Computed values

## InAu3 (Pmmn, #59), -1% uniaxial strain along [001]
DFT (r2SCAN) results
lattice constant b: 6.050 Å
density: 15.95 g/cm³
mean distance to the nearest neighbour: 2.913 Å
shortest distance from Au to its first shell of neighbours: 2.911 Å
mean transverse strain: 0.389 %
experimental value: InAu3 (Pmmn): a = 4.746, b = 5.864, c = 5.168 Å (X-ray diffraction, on the paper's own axes)

## elemental nitrogen (N) (C2221, #20), at 2 GPa
HSE06+D3 results
lattice constant b: 5.754 Å
density: 1.394 g/cm³
mean distance to the nearest neighbour: 1.101 Å
experimental value: N2 (solid) at ambient pressure: density = 1.027 g/cm³

## Te2O2I7F (P1, #1)
rVV10 results
remark: doubtful
lattice constant b: 8.163 Å

## TeSe2 (C2, #5), -3% uniaxial strain along [010]
HSE06+D3 results
lattice constant b: 4.246 Å
longest distance from Se to its first shell of neighbours: 2.573 Å

## InHBr (C2/m, #12)
DFT (PBEsol) results
lattice constant b: 4.372 Å
lattice constant c: 4.634 Å
density: 3.766 g/cm³
mean distance to the nearest neighbour: 2.235 Å
β of the conventional cell: 105.2 °

## calcium pyrovanadate (Ca2V2O7) (C2/m, #12)
DFT (r2SCAN) results
remark: doubtful: two programs disagree under PBEsol
lattice constant b: 9.284 Å

## Sn2Ba3O7 (Cmmm, #65), +1% biaxial strain in the (001) plane
DFT (r2SCAN) results
remark: doubtful: two programs disagree under PBEsol
lattice constant b: 22.45 Å

## Sn2Pb2Se2TeS (Cm, #8), -1.6% uniaxial strain along [010]
hybrid DFT (HSE06) results
lattice constant b: 4.261 Å